According to DFT (PBE), the (11-20) face of rhombohedral ordered ZnS₀.₂Se₀.₄Te₀.₄ in R3m, rhombohedral (6.2 Å thick) has an electron affinity of 3.7 eV.
At the DFT-LDA level, chlorine replacing oxygen (Cl_O) in zircon (ZrSiO₄) (1/24 substitution) (remark: doubtful) shows a net spin moment of the cell of 0.000 μB and a largest spin moment on one atom of 0.000 μB.
According to DFT (PBEsol), Sb substituting for Te (site 2 of 3) in Cd5HgS3Te3 in P3m1 (1 in 9) has a lattice constant a of 4.324 Å, a lattice constant c of 21.59 Å, a mean distance from the doped site to its 4 nearest neighbours of 2.731 Å and a change in volume per atom of -0.217 %.
At the vdW-DF-cx level, the (10-10) surface of Hf2S in P63/mmc (5.9 Å film) shows a density of states within about 0.2 eV of the Fermi level of 1.192 states/eV per atom.
At the DFT (PBE) level, the (010) surface of CuSe2 in Pnnm (9.2 Å film) (remark: doubtful: it includes the strain energy of another functional's geometry) shows a surface energy of 0.2 J/m².
According to DFT-LDA, the (0001) face of beta-Ge₃N₄ in P6₃/m, hexagonal (4.6 Å thick) (remark: doubtful: it includes the strain energy of another functional's geometry) has a surface energy of 2.4 J/m².
According to DFT (PBE), the (001) face of K2NiF4-type Sr₂VO₄ (12.8 Å thick) has a theoretical band gap of 0.0 eV. As measured, Sr2VO4 (I4/mmm) has a band gap of 0.2 eV (film, optical conductivity).
At the DFT (PBE) level, the (100) surface of LaSi2NbO8 in I-4m2 (10.3 Å film) shows an ionization potential of 6.9 eV.
According to LAK, a two-dimensional crystal of In₃Ga₃S₃TeSe₂ (remark: doubtful) has an ionization potential of 6.0 eV.
According to PET-OMAD-S+D3(BJ) (machine-learned potential), germanium replacing arsenic (Ge_As) in rhombohedral ordered AlP₀.₅As₀.₅ in R3m, rhombohedral (1/7 substitution) has a substitution energy of 1.8 eV.
According to r2SCAN meta-GGA, orthorhombic ordered Sc₀.₅In₀.₂₅Al₀.₂₅N in Pmm2, orthorhombic has a lattice constant a of 3.147 Å, a lattice constant b of 4.496 Å and a lattice constant c of 6.255 Å.
At the PBEsol+D3(BJ) level, tetragonal BaAl₄ in I4/mmm, tetragonal shows a density of states within about 0.2 eV of the Fermi level of 0.268 states/eV per atom.
According to r²SCAN+D3(BJ), a two-dimensional crystal of rhombohedral B₄N₃P in R-3m, rhombohedral (2 layers thick) has a cleavage energy of 0.3 J/m².
According to r2SCAN meta-GGA, a two-dimensional crystal of Al₄In₂Te₃Se₃ has an energy of mixing from In2TeSe and Al2TeSe as such sheets of 1.635 meV/atom.
At the DFT (PBE) level, monoclinic Cu₄BiAs₂PS₄ in Pm, monoclinic (remark: doubtful: it includes the strain energy of another functional's geometry) shows an energy of formation of -0.1 eV per atom.
According to r2SCAN meta-GGA, the (110) face of zinc-blende InP in F-43m, cubic (12.5 Å thick) has an electron affinity of 3.9 eV. As measured, the (110) surface of InP (F-43m) has an electron affinity of 4.4 eV ((110) face, derived from the photoelectric threshold).
At the rev-vdW-DF2 level, a two-dimensional crystal of r-BN (3 layers thick) (remark: doubtful) shows an electron affinity of 1.8 eV. Measurements on BN (cubic, F-43m) find an electron affinity of -0.3 eV.
According to PBEsol+U, a film, in (10-10) orientation, of Ti₂O (t ≈ 10 Å, outermost Ti atoms replaced with Ge) has a density of states within about 0.2 eV of the Fermi level of 0.495 states/eV per atom.
According to PBEsol+D3(BJ), InGaSSe in R3m (remark: without LO-TO splitting) has a top optical phonon of 307 cm⁻¹.
At the DFT (PBE) level, the neutral lithium vacancy (V_Li) (next to 4 Li and 4 Sn) in rhombohedral Li₅Sn₂ in R-3m, rhombohedral (28-atom supercell) shows a density of states within about 0.4 eV of the Fermi level of 0.197 states/eV per atom.
At the DFT (PBE) level, SnGeSiN4 in P21/m shows a mean electron mass of 0.26 electron masses.
According to DFT-LDA, hydrogen replacing oxygen (H_O) (next to 2 Ru) in tetragonal Sr₂TiRuO₆ in P4/mmm, tetragonal (1/24 substitution) has a density of states within about 0.4 eV of the Fermi level of 0.433 states/eV per atom.
According to SevenNet-l3i5 (machine-learned potential), Ga4C in R-3m has an energy of formation of 0.2 eV per atom.
According to r2SCAN meta-GGA, hexagonal Hf₃Rh₃SiGe₂ in P-6, hexagonal has a density of 11.69 g/cm³, a mean distance to the nearest neighbour of 2.560 Å, a lattice constant a of 6.517 Å, a lattice constant c of 3.929 Å, a mean distance from Ge to its 9 nearest neighbours of 2.669 Å and a mean distance from Si to its 9 nearest neighbours of 2.635 Å.